DFT results

compound & space group & case & method & result & experimental value \\
\hline
monoclinic PtPdNi2SiGe3 & Pm, No. 6 & uniaxial strain ∥ [001]: -0.8% & DFT-r2SCAN & lattice constant a 5.523 Å; b 3.524 Å; c 5.935 Å; volumetric mass density 9.559 g/cc; average nearest-neighbour interatomic distance 2.368 Å; shortest bond length from Ge to its first coordination sphere 2.321 Å & - \\
orthorhombic Y4PtGa3 & Imm2, No. 44 & - & DFT-r2SCAN & density of electronic states g(E) within roughly 0.2 eV on either side of the Fermi level 0.613 states/eV per atom & - \\
AgNi8In3 & R3m & +1.5% biaxial strain in the (10-10) plane, other dimensions held & DFT-r2SCAN & density of electronic states g(E) within roughly 0.4 eV on either side of the Fermi level 1.086 states/eV per atom; total energy per atom referenced to zero strain 5.911 meV atom⁻¹; mean in-plane stress σ∥ (positive = tensile) 4.641 GPa & - \\
tetragonal Hf4CrN4 & I4/m, No. 87 & - & MACE-MPA-0 (machine-learned potential) & bulk modulus K 203 GPa & - \\
orthorhombic MoOs3 & Pmmn, No. 59 & in the CrOs3 lattice & DFT-r2SCAN & average nearest-neighbour interatomic distance 2.633 Å; mean Mo-site bond distance (CN = 12) 2.671 Å & - \\
C10H10Cl2HgN6O2 & P-1 & at 0.5 GPa & HSE06+D3 & lattice constant a 3.814 Å; b 6.218 Å; c 14.68 Å; volumetric mass density 2.545 g/cc; average nearest-neighbour interatomic distance 1.267 Å; shortest bond length from N to its first coordination sphere 1.008 Å & C10H10Cl2HgN6O2 (P-1): a = 3.845, b = 6.417, c = 14.854 Å (single crystal, 298 K, single-crystal X-ray diffraction, on the paper's own axes) \\
orthorhombic Cu2SnTe3 & Cmc21, No. 36 & (001) in-plane biaxial strain of -1% & DFT-r2SCAN & density of electronic states g(E) within roughly 0.4 eV on either side of the Fermi level 0.242 states/eV per atom; total energy per atom referenced to zero strain 2.187 meV atom⁻¹; mean in-plane stress σ∥ (positive = tensile) -1.091 GPa & - \\
orthorhombic Ba2Bi2Se7 & Imma, No. 74 & - & DFT-r2SCAN & volumetric mass density 5.774 g/cc; average nearest-neighbour interatomic distance 2.929 Å; lattice constant a 11.05 Å; b 11.51 Å; c 11.26 Å; mean first-shell distance ⟨R⟩ for the Se site 2.838 Å & - \\
monoclinic Mo3S4Se2 & Cm, No. 8 & - & PET-MAD-S 1.6+D3(BJ) (machine-learned potential) & ΔHf -1.0 eV atom⁻¹ & - \\
In3S4 & Fd-3m & +2% biaxial strain in the (001) plane, other dimensions held & DFT-PBEsol & density of electronic states g(E) within roughly 0.4 eV on either side of the Fermi level 0.336 states/eV per atom; mean in-plane stress σ∥ (positive = tensile) 2.325 GPa & - \\
monoclinic W6Si3C2N & P2, No. 3 & - & r2SCAN-L & density of electronic states g(E) within roughly 0.4 eV on either side of the Fermi level 0.474 states/eV per atom & - \\
C2H4P4 & Cc & - & rVV10 & directional harmonic mean hole mass ⟨1/mh*⟩⁻¹ 0.905 mₑ & - \\